Task: estimate the r2SCAN+D3(BJ)-ATM result for a S_O center (site 3 of 3) in monoclinic La3BiO3 in C2/m (doped with 8.33% sulfur).
Answer: computed widest DOS gap near the Fermi level EF 0.758 eV and computed energy separation between the highest filled and lowest empty states 0.758 eV

Q: What does r2SCAN give for a neutral V_F center (site 4 of 8) in monoclinic CaZn3F8 in Cm (calculated in a cell of 36 atoms)?
A: The mean outward displacement of first-shell atoms from the defect site is 0.028 Å and the maximum atomic displacement in the host lattice is 0.303 Å.

Q: What does LDA give for a neutral O_i center in orthorhombic V4Cr3Ru in Pmmm (calculated in a cell of 32 atoms)?
A: The electronic density of states near the Fermi level (within about 0.4 eV) is 0.692 states/eV per atom.

Task: estimate the r2SCAN result for a neutral V_Cd center in tetragonal ordered Cd0.25Hg0.25Zn0.5S in P-42m (32 atoms per supercell, pure elements as reference).
Answer: formation enthalpy 3.99 eV

Task: estimate the HSE06 result for SrAu2In in P63/mmc.
Answer: electronic density of states near the Fermi level (within about 0.4 eV) 0.384 states/eV per atom

Q: What does HSE06 give for the hexagonal Mg2InN(11-20) surface in P63/mmc (4.8 Å thick film)?
A: The computed E_gap is 0.00 eV.

Q: What does r2SCAN give for Zn substituting for Ag in AgAlSiSe4 in I-4 (1 in 5)?
A: The a-axis length is 5.817 Å, the cell length c is 10.27 Å, the average distance from the dopant site to its 4 nearest neighbors is 2.534 Å and the volume change per atom is 0.186 %.

Task: estimate the sX-LDA result for tetragonal cadmium indium oxide in I41/amd.
Answer: computed widest DOS gap near the Fermi level EF 2.299 eV and computed energy separation between the highest filled and lowest empty states 2.299 eV

Q: What does SevenNet-0 (machine-learned potential) give for monoclinic La6Co2N in C2/m (remark: doubtful: it relaxed to a cell whose proportions differ from the given one's by over 8%)?
A: The ΔHf is -0.35 eV per atom.

Task: estimate the HSE06 result for monoclinic Pb4CdTe5 in C2/m.
Answer: minimum interatomic distance 3.086 Å

Task: estimate the r2SCAN result for monoclinic RbCrCl3 in C2/c (remark: not the ground state).
Answer: largest atomic spin magnetic moment 3.578 μB

Q: What does r2SCAN+SOC give for orthorhombic AgAu2Sn in Cmc21 (remark: doubtful: it includes the strain energy of another functional's geometry)?
A: The ΔHf is 0.02 eV per atom.

Q: What does vdW-DF3-opt1 give for BaPd2Ge in P63/mmc (remark: doubtful: it includes the strain energy of another functional's geometry)?
A: The ΔHf is -0.64 eV per atom.

Q: What does r2SCAN give for the hexagonal CaPtAs(11-20) surface in P-6m2 (6.3 Å thick film)?
A: The E_vac − EF is 3.61 eV.

Task: estimate the MACE-MPA-0 (machine-learned potential) result for tetragonal V3Ag2 in I4/mmm (remark: doubtful: it relaxed to a cell whose proportions differ from the given one's by over 8%).
Answer: G_VRH 29.48 GPa, Young's modulus (Voigt–Reuss–Hill average) 81.10 GPa, single-crystal elastic constant C11 159.5 GPa, single-crystal elastic constant C12 87.72 GPa, single-crystal elastic constant C13 100.8 GPa and single-crystal elastic constant C33 106.9 GPa

Task: estimate the HSE12s result for orthorhombic TaAl2 in Pnma.
Answer: electronic density of states near the Fermi level (within about 0.4 eV) 0.319 states/eV per atom

Task: estimate the PBEsol result for orthorhombic CuAlSeTe in I212121.
Answer: G_VRH 26.71 GPa, Young's modulus (Voigt–Reuss–Hill average) 70.35 GPa, polycrystalline Poisson's ratio ν (Hill average) 0.317, speed of sound (longitudinal, polycrystalline) 4.410 km/s, speed of sound (shear waves, polycrystal) 2.283 km/s and Debye characteristic temperature from elastic data 263.6 K

Task: estimate the optB88-vdW result for Mo4GaS8 in F-43m.
Answer: electronic density of states near the Fermi level (within about 0.4 eV) 0.536 states/eV per atom

Task: estimate the HSE06 result for a Pd_Cu center in cubic TbCu4In in F-43m (on 1 of 16 sublattice sites) (remark: doubtful: it includes the strain energy of another functional's geometry).
Answer: substitution energy E_sub -0.80 eV

As measured, HgS (sphalerite, F-43m) has an electron mass of 0.045 m_e.
Task: estimate the PBEsol+D3 result for orthorhombic mercuric sulfide in Pnma.
Answer: electron band mass 0.33 m₀

Task: estimate the SevenNet-l3i5 (machine-learned potential) result for a neutral V_O center (site 1 of 2) in tetragonal YGe2TaO8 in I-4 (24 atoms per supercell, pure elements as reference).
Answer: formation enthalpy 3.32 eV

Task: estimate the r2SCAN result for the (10-10) surface of YAuO2 in R-3m (10.2 Å film).
Answer: E_vac − EF 4.59 eV

Task: estimate the r2SCAN result for Li substituting for Zn in Pt2PdZn4 in I4/mmm (1 in 16).
Answer: substitution energy E_sub -0.27 eV

Task: estimate the PBEsol result for orthorhombic La4RuCuAu2 in Pmm2.
Answer: bulk modulus B 69 GPa

Q: What does MS-B86bl give for tetragonal YHfSb in P4/nmm?
A: The electronic density of states near the Fermi level (within about 0.4 eV) is 0.756 states/eV per atom.

Q: What does HSE06 give for LaYIrGa in Amm2 (remark: doubtful: it includes the strain energy of another functional's geometry)?
A: The ΔHf is -0.75 eV per atom.

Task: estimate the evGW0@PBEsol result for tetragonal CdInGaGeN4 in I-4.
Answer: computed E_gap 1.43 eV

Q: What does HSE06+D3(BJ) give for a nanosheet of monoclinic uranyl metaborate in C2/c (2L)?
A: The computed E_gap is 4.87 eV.

Q: What does r2SCAN give for tetragonal NiAu4Ag in P4/mmm?
A: The electronic density of states near the Fermi level (within about 0.4 eV) is 0.656 states/eV per atom.

Task: estimate the MACE-MPA-0 (machine-learned potential) result for a Cl_Se center in trigonal Pb5SnS5Se in P3m1 (on 1 of 4 sublattice sites).
Answer: substitution energy E_sub -0.68 eV

As measured, SrTiO3 (perovskite, I4/mcm) has a band gap of 3.25 eV (single crystal, 8 K, time-gated photoluminescence).
Task: estimate the DD-RSH-CAM result for a Bi_Sr center in tetragonal strontium titanium oxide in I4/mcm (on 1 of 8 sublattice sites).
Answer: computed widest DOS gap near the Fermi level EF 3.926 eV and computed energy separation between the highest filled and lowest empty states 0.000 eV

Q: What does r2SCAN give for the (10-11) surface of Li2SrAg2P2 in R-3m (7.4 Å film)?
A: The conduction band minimum below the vacuum level is 2.96 eV.